DFT results

Fe2Ir [C2/m] was studied in DFT (r2SCAN), where its formation energy equals -0.09 eV/atom.
The (10-11) surface of Mg2ScPd2 [P-3m1] (12.7 Å film) was studied in DFT (PBEsol), where its work function equals 3.68 eV.
Br2Cl2Cs2Pb [I4/mmm] was studied in PET-OMat-S (machine-learned potential), where its volume equals 43.0 Å³/atom.
A Ge_W center in wolframite-type MgO4W [P2/c] (site fraction 1/8) was studied in r²SCAN+rVV10, where its substitution energy equals 6.64 eV.
Within WC, ordered Ba0.5Sr0.25Ca0.25 [P4mm] is found to have a formation energy of 0.00 eV/atom.
When bulk PbSe0.5Te0.5 (alloy, Fm-3m) is measured, the band gap is 0.3 eV (300 K, optical gap). Within WC, the (101) surface of ordered PbSe0.5Te0.5 [I4_1/amd] (t_film = 11.2 Å) is found to have a calculated smallest direct gap of 0.763 eV.
Within DFT (LDA), Au3Bi2Sn2 [C2/m] (remark: doubtful: it includes the strain energy of another functional's geometry) is found to have a formation energy of -0.11 eV/atom.
CoPdScZn [F-43m] was studied in DFT (r2SCAN), where its density of states within about 0.4 eV of the Fermi level equals 0.462 states/eV per atom.